Calculated properties

Crystal  Space group  Functional  Volume [Å³ per atom]  observed
scheelite lanthanum orthoniobate  -  DFT-PBE  14.5  LaNbO4 (C2/c): volume 13.95 Å³/atom (diffraction)
InGa$_3$P$_3$Sb  No. 1  MACE-MPA-0 (machine-learned potential)  24.3  -
L12 PdCu$_3$  No. 221  SevenNet-l3i5 (machine-learned potential)  12.8  volume 12.56 Å³/atom (diffraction)
Cu$_5$Al  No. 10  DFT-PBE  12.4  -
Sr$_2$TiSnO$_6$  No. 123  MACE-MPA-0+D3(BJ) (machine-learned potential)  12.8  -
Te$_5$Se$_3$  No. 139  DFT-PBEsol  27.6  -
β-elemental tin  No. 141  DFT (LDA)  26.7  volume 27.05 Å³/atom (diffraction)
ordered Cd$_{0.5}$Hg$_{0.5}$S  No. 115  PET-OMAD-S (machine-learned potential)  25.0  -
R8 elemental silicon  -  DFT-PBE  18.3  Si (Fd-3m): volume 20.02 Å³/atom (diffraction)
ordered Al$_{1.5}$Ga$_{0.5}$O$_3$  No. 8  DFT-PBEsol  9.7  -
tetragonal strontium tin oxide  -  SevenNet-l3i5 (machine-learned potential)  13.8  SrSnO3 (Pnma): volume 13.07 Å³/atom (diffraction)
CuNi3  Pm-3m  MACE-MPA-0 (machine-learned potential)  11.2  -
MoGeSi  No. 65  PET-MAD-S 1.6 (machine-learned potential)  14.1  -
β-SrSi2  I41/amd  SevenNet-0 (machine-learned potential)  23.2  volume 22.63 Å³/atom (diffraction)
ordered Cs$_{0.25}$Na$_{0.75}$  No. 123  DFT-PBEsol  50.8  -
GaAl$_3$InSb$_5$  No. 8  DFT-PBEsol  30.2  -
YLuSc$_2$O$_6$  No. 146  MACE-MPA-0 (machine-learned potential)  13.1  -
calcite-type indium(III) borate  -  LAK  10.7  volume 10.36 Å³/atom (296 K, diffraction)
Au3Cu3In2Sn  P3m1  PBE+D3(BJ)  18.3  -
ZrPtSi$_2$  No. 31  DFT-PBEsol  15.5  -
Nb$_2$WV$_3$C$_3$  No. 146  DFT-PBEsol  12.0  -
marcasite-type ruthenium diantimonide  No. 58  DFT-PBEsol  21.0  volume 21.05 Å³/atom (diffraction)
La$_2$ScAlO$_6$  No. 148  DFT-PBE  12.4  -
orthorhombic tridymite (silicon(IV) oxide)  No. 20  DFT-PBEsol  15.3  volume 15.08 Å³/atom (diffraction)